PBEsol predicts that rock-salt silver chloride [Fm-3m, #225] (-0.75% uniaxial strain along [110]) (remark: without LO-TO splitting) has a top optical phonon of 121 cm-1. In the lab, unstrained AgCl (Fm-3m) shows a highest zone-centre phonon of 105 cm⁻¹ (290 K, far-infrared reflection).
LDA gives L12 Pt3Al (on the lattice of FePt3) (remark: without LO-TO splitting) a top optical phonon of 237 cm-1.
PET-OMat-S (machine-learned potential) predicts that triiron silicide [Pm-3m, #221] (remark: without LO-TO splitting) has a top optical phonon of 340 cm-1.
PBE+D3(BJ) predicts that orthorhombic silicon disulfide [Ibam, #72] (+2.4% biaxial strain in the (001) plane, other dimensions held) (remark: without LO-TO splitting) has a top optical phonon of 612 cm-1. When unstrained SiS2 (bulk chain structure of edge-sharing tetrahedra, Ibam) is measured, the highest zone-centre phonon is 630 cm⁻¹ (Raman).